Calculated properties

HSE06 run on In3TeSeS in Cm, (100) plane strained biaxially by +2%, remaining dimensions unchanged (remark: doubtful: the step to a band edge, which was taken from another method's bands, may not hold here) finished: calculated band gap = 0.93 eV
HSE06+D3(BJ)-ATM run on fluorite-type strontium chloride, (001) biaxial strain, ε = +1% finished: calculated band gap = 6.61 eV [experiment: unstrained SrCl2 (Fm-3m): band gap = 7.5 eV (Cl K and L2)]